DFT-PBEsol run on K2LuInO4 (P2/m) finished: static εr = 13
DFT-PBEsol run on NbPt3 (P6_3/mmc) finished: DOS within ~0.2 eV of EF = 0.645 states/eV per atom, shear modulus (VRH average) = 108.7 GPa, VRH Young's modulus = 289.0 GPa, C11 = 476.5 GPa, C12 = 197.1 GPa, C13 = 186.6 GPa
PBEsol+DMFT run on Ni2InSn (P4/mmm) finished: largest long-lived d-shell local moment in the paramagnetic state = 0.021 μ_B, largest instantaneous d-electron local moment = 0.919 μ_B, mass enhancement factor = 1.181
SevenNet-0 (machine-learned potential) run on RuPtO4 (Cmmm), under 2 GPa finished: lowest optical-branch frequency at the BZ center (negative for an imaginary mode) = 101.4 cm-1
DFT (r2SCAN) run on ordered Al1.5Ga0.5O3 (Pc), +1% [010] uniaxial strain finished: static εr = 13
DFT-PBEsol run on lithium orthothiophosphate (P-43m) finished: ΔEf = -0.9 eV per atom
r²SCAN0 run on ordered NaAgSe0.5Te0.5 (P-6m2) finished: calculated min. direct gap = 1.439 eV
hybrid DFT (HSE06) run on Y3Ru2Ni (P4/mmm), +2% biaxial strain in the (110) plane finished: calculated energy gap = 0.0 eV
DFT-PBEsol run on 1T-platinum ditelluride, -1% [11-20] uniaxial strain (remark: doubtful: it relaxed to a cell whose proportions differ from the given one's by over 8%) finished: lowest optical-branch frequency at the BZ center (negative for an imaginary mode) = 104.2 cm-1
MS0 run on Sc2PdSi2 (P4/mbm) finished: DOS within ~0.2 eV of EF = 0.477 states/eV per atom
hybrid DFT (HSE06) run on KLiSe (P-6m2), keeping the KLiS lattice finished: calculated min. direct gap = 3.462 eV
hybrid DFT (HSE06) run on SrMg2AsP (P-3m1), 2 + 2 superlattice finished: calculated energy gap = 1.9 eV
DFT (r2SCAN) run on tellurium(VI) oxide (R-3c), +0.8% [0001] uniaxial strain finished: unit-cell parameter a = 4.918 Å, c = 13.17 Å, D_calc = 6.343 g/cm3, mean nearest-neighbour distance = 1.916 Å, shortest Te nearest-neighbour distance = 1.916 Å, longest Te–neighbour distance in the first coordination sphere = 1.916 Å [observed: unstrained TeO3 (R-3c): a = 4.901, c = 13.03 Å (powder X-ray diffraction), density = 5.08 g/cm³ (288 to 298 K)]
DFT-PBEsol run on TiW2TaSi4 (Pmm2) (remark: without LO-TO splitting) finished: highest optical phonon frequency at Γ = 422 cm-1
r²SCAN+rVV10 run on SrPtGe3 (I4mm) finished: ΔEf = -0.7 eV per atom
DFT (LDA) run on CsSrH2F (P4/mmm), under 0.5 GPa (remark: without LO-TO splitting) finished: highest optical phonon frequency at Γ = 1177 cm-1
WC run on LaNi2Ga2 (I4/mmm), on the lattice of LaAg2Ga2 finished: DOS within ~0.2 eV of EF = 0.820 states/eV per atom
r²SCAN+SOC run on TaTiGe2Si2 (Amm2) finished: calculated energy gap = 0.0 eV
DFT-PBEsol run on AgZnAsO4 (I-4) finished: lowest optical-branch frequency at the BZ center (negative for an imaginary mode) = 45.00 cm-1, average high-frequency dielectric constant = 3.950, zero-frequency electronic refractive index (directional average) = 1.987, birefringence Δn (ne − no) = -0.096
PET-OMAD-S (machine-learned potential) run on Ti3Pt3Ge2Sn (I-4m2) finished: lowest optical-branch frequency at the BZ center (negative for an imaginary mode) = 76.25 cm-1
DFT-PBEsol run on Zr2PtPdSi2 (Pmn2_1) finished: shear modulus (VRH average) = 105.4 GPa, VRH Young's modulus = 266.6 GPa, isotropic Poisson ratio (VRH) = 0.264, polycrystalline longitudinal elastic wave velocity vl = 5.947 km/s, shear sound speed (polycrystalline) = 3.367 km/s, Debye temperature from elastic constants = 441.7 K
DFT-PBEsol run on niobium subcarbide (P-31m), keeping the W2C lattice finished: electrical resistivity at 300 K = 28 μΩ-cm [observed: unstrained Nb2C (hcp, P63/mmc): resistivity = 65 μΩ cm (298 K)]
DFT-PBEsol run on Rb2MoH4Br2 (I4/mmm) finished: ΔEf = -0.3 eV per atom
MVS run on HfPtAgCu (I-4m2) finished: DOS within ~0.2 eV of EF = 0.424 states/eV per atom, mean magnitude of the group velocity on the Fermi surface = 3.297 10⁵ m/s
DFT (r2SCAN) run on digallium pentatelluride (I4/m) finished: unit-cell parameter a = 8.148 Å, c = 6.919 Å, D_calc = 5.620 g/cm3, mean nearest-neighbour distance = 2.707 Å, shortest Ga nearest-neighbour distance = 2.651 Å, longest Ga–neighbour distance in the first coordination sphere = 2.651 Å [observed: a = 7.913, c = 6.848 Å (X-ray diffraction), density = 5.85 g/cm³ (tetragonal, single crystal, directly measured density)]
DFT (LDA) run on InAl2P2N (I-4m2) finished: calculated energy gap = 0.3 eV
PET-OMAD-S (machine-learned potential) run on Li7Zn (Fm-3m) finished: polycrystalline longitudinal elastic wave velocity vl = 4.984 km/s, shear sound speed (polycrystalline) = 2.737 km/s, Debye temperature from elastic constants = 349.2 K
hybrid DFT (HSE06) run on Cs2NaTa3O9 (P-3m1) finished: calculated min. direct gap = 3.327 eV
DFT-PBEsol run on NaSe (R3m) finished: mean atomic volume = 25 Å³ per atom
DFT (r2SCAN) run on PtAgCu (I4mm) finished: D_calc = 13.88 g/cm3, mean nearest-neighbour distance = 2.631 Å, unit-cell parameter a = 2.802 Å, c = 11.17 Å, average distance from the Pt site to its 12 nearest neighbors = 2.756 Å
mBJ run on Cu2GeSSe2 (Cmc2_1) (remark: doubtful) finished: hole conductivity effective mass (directional harmonic mean) = 0.988 mₑ
TASK run on ordered Mg0.5Zn0.5SiSb1.5P0.5 (P1), -1.6% [001] uniaxial strain finished: calculated energy gap = 1.3 eV